YRh3C [Pm-3m] / r2SCAN+D3(BJ) / average volume per atom: 14.1 A^3/atom
dolomite-type BaB2TiO6 / MACE-MPA-0 (machine-learned potential) / average volume per atom: 12.4 A^3/atom; vs measured: volume = 11.92 Å³/atom (diffraction)
CrTiNbN3 [P3m1], +2% biaxial strain in the (11-20) plane / PET-OMat-S (machine-learned potential) / average volume per atom: 10.0 A^3/atom
potassium tetrafluoroaluminate [I-4m2] / LDA / average volume per atom: 14.0 A^3/atom; vs measured: KAlF4 (P4/mbm): volume = 13.05 Å³/atom (diffraction)
TaVO4 [Pmmm] / PET-OMat-S (machine-learned potential) / average volume per atom: 11.6 A^3/atom
TiMoSi4 [F222], +4.5% uniaxial strain along [001] / PBE / average volume per atom: 14.1 A^3/atom
SiC [Pmm2], +3% biaxial strain in the (100) plane / GFN1-xTB (tight binding) (remark: doubtful: it relaxed to a cell whose proportions differ from the given one's by over 8%) / average volume per atom: 11.7 A^3/atom; vs measured: unstrained SiC (R3m): volume = 10.33 Å³/atom (diffraction)
ThNi2 [Fd-3m] / AM05 / average volume per atom: 15.6 A^3/atom; vs measured: ThNi2 (P6/mmm): volume = 17.34 Å³/atom (diffraction)
Zr2Ti3N5 [C2/m] / PBE / average volume per atom: 10.7 A^3/atom
germanium diselenide [P-3m1] / vdW-DF-cx / average volume per atom: 22.6 A^3/atom
Ba4Hf3ZrO10S2 [P4mm] / PBE / average volume per atom: 16.6 A^3/atom
RuPdGe [P4/nmm], -1.5% biaxial strain in the (001) plane / PET-OMat-S (machine-learned potential) / average volume per atom: 15.4 A^3/atom
Cd2Sn2S3Te [Pmmm] / LDA / average volume per atom: 23.0 A^3/atom
willemite-II silicon nitride [I-43d], at 1.5 GPa / GFN1-xTB (tight binding) / average volume per atom: 10.4 A^3/atom; vs measured: Si3N4 (P63/m) at ambient pressure: volume = 10.40 Å³/atom (295 K, diffraction)
K2NaNb3O9 [P3m1] / PBE / average volume per atom: 13.1 A^3/atom
CaPbNb2O6 [Amm2], -3% uniaxial strain along [100] / PBEsol / average volume per atom: 12.6 A^3/atom
TiMo [Cmmm] / EAM (force field) (remark: doubtful: it relaxed to a cell whose proportions differ from the given one's by over 8%) / average volume per atom: 16.5 A^3/atom
Ca2NiH4 [Cmmm] / PBEsol / average volume per atom: 11.9 A^3/atom
La4S5O [Cm], -2.4% biaxial strain in the (001) plane / SevenNet-0+D3(BJ) (machine-learned potential) / average volume per atom: 24.5 A^3/atom
hexagonal rhenium diboride [P6_3/mmc] / PBEsol / average volume per atom: 9.0 A^3/atom; vs measured: volume = 9.08 Å³/atom (diffraction)
Ba5Bi3 [P63/mcm], -1% uniaxial strain along [1-100] / PBEsol / average volume per atom: 43.4 A^3/atom
cubic double perovskite strontium zinc tungstate, at 4 GPa / rev-vdW-DF2 / average volume per atom: 12.4 A^3/atom; vs measured: Sr2ZnWO6 (Fm-3m) at ambient pressure: volume = 12.59 Å³/atom (diffraction)
PbGeCSi [R3m] / revPBE / average volume per atom: 19.1 A^3/atom
B2NP [P-6m2] / optB88-vdW / average volume per atom: 12.6 A^3/atom